Task: estimate the HSE06+D3 result for NdPt2 in No. 227.
Answer: cell volume per atom 18.4 Å3/atom
Measurements on NdPt2 (Fd-3m) find a volume of 18.98 Å³/atom (diffraction).

Task: estimate the HSE06 result for sursassite (Mn2Al3Si3O11(OH)3).
Answer: cell volume per atom 9.1 Å3/atom
In experiments on it, the volume is 9.33 Å³/atom (diffraction).

Task: estimate the r2SCAN result for B2 TlBr.
Answer: cell volume per atom 31.9 Å3/atom
Measurements on it find a volume of 31.52 Å³/atom (diffraction).

Task: estimate the PBE result for Dy2O3 in No. 206.
Answer: cell volume per atom 15.2 Å3/atom
Experimentally, Dy2O3 (Ia-3) has a volume of 15.01 Å³/atom (diffraction).

Q: What does r2SCAN give for PdSe in No. 135?
A: The cell volume per atom is 20.1 Å3/atom.
Experiment gives PdSe (P42/mbc) a volume of 19.50 Å³/atom (153 K, diffraction).

Task: estimate the PBE result for pyrite-type OsTe2.
Answer: cell volume per atom 22.6 Å3/atom
In the lab, it shows a volume of 21.81 Å³/atom (diffraction).

Q: What does revPBE+D3 give for cubic perovskite BaSnO3?
A: The cell volume per atom is 14.3 Å3/atom.
In the lab, BaSnO3 (Pm-3m) shows a volume of 13.87 Å³/atom (diffraction).

Task: estimate the r2SCANh result for InAs.
Answer: cell volume per atom 28.2 Å3/atom
Experimentally, InAs (F-43m) has a volume of 27.79 Å³/atom (diffraction).

Task: estimate the LDA result for RbCuZrS3 in No. 63.
Answer: cell volume per atom 21.0 Å3/atom

Q: What does HSE06 give for AuI in P42/ncm?
A: The cell volume per atom is 41.2 Å3/atom.
When it is measured, the volume is 32.48 Å³/atom (diffraction).

Task: estimate the PBEsol result for orthorhombic perovskite SrPbO3.
Answer: cell volume per atom 14.7 Å3/atom
Measurements on it find a volume of 14.54 Å³/atom (diffraction).

Task: estimate the optB88-vdW result for NaCl-type LaSe.
Answer: cell volume per atom 28.4 Å3/atom
Experiment gives it a volume of 27.82 Å³/atom (diffraction).

Task: estimate the HSE06 result for beta-CdTeO3 in No. 62.
Answer: cell volume per atom 15.3 Å3/atom
In experiments on CdTeO3 (Pnma), the volume is 14.95 Å³/atom (293 K, diffraction).

Q: What does rVV10 give for α-PdSn2?
A: The cell volume per atom is 23.2 Å3/atom.
Experiment gives PdSn2 (I41/acd) a volume of 21.37 Å³/atom (diffraction).

Q: What does B3LYP give for TmAu2 in No. 139?
A: The cell volume per atom is 21.2 Å3/atom.
In the lab, it shows a volume of 19.69 Å³/atom (diffraction).

Task: estimate the r2SCAN0 result for IrAs3 in No. 204.
Answer: cell volume per atom 18.8 Å3/atom
Measurements on it find a volume of 18.97 Å³/atom (diffraction).

Q: What does PBEsol give for PdPb2 in I4/mcm?
A: The cell volume per atom is 22.9 Å3/atom.
In the lab, it shows a volume of 22.95 Å³/atom (diffraction).

Task: estimate the LAK result for Na2CdSnS4 in No. 5.
Answer: cell volume per atom 27.2 Å3/atom

Task: estimate the HSE06+D3 result for C15 ZrZn2 in Fd-3m.
Answer: cell volume per atom 16.0 Å3/atom
In experiments on it, the volume is 16.86 Å³/atom (diffraction).

Q: What does BEEF-vdW give for Pt?
A: The cell volume per atom is 16.0 Å3/atom.
In the lab, Pt (Fm-3m) shows a volume of 15.09 Å³/atom (diffraction).

Task: estimate the r2SCAN+D3 result for danburite (CaSi2B2O8).
Answer: cell volume per atom 10.4 Å3/atom
In experiments on it, the volume is 10.45 Å³/atom (298 K, diffraction).

Task: estimate the PBE+D3 result for gadolinium orthoferrite (GdFeO3).
Answer: cell volume per atom 11.5 Å3/atom
In experiments on it, the volume is 11.50 Å³/atom (diffraction).

Q: What does r2SCAN0 give for hcp Re?
A: The cell volume per atom is 14.4 Å3/atom.
Measurements on it find a volume of 14.71 Å³/atom (diffraction).

Task: estimate the r2SCANh result for α-KLuW2O8.
Answer: cell volume per atom 12.8 Å3/atom
Measurements on KLuW2O8 (C2/c) find a volume of 12.85 Å³/atom (293 K, diffraction).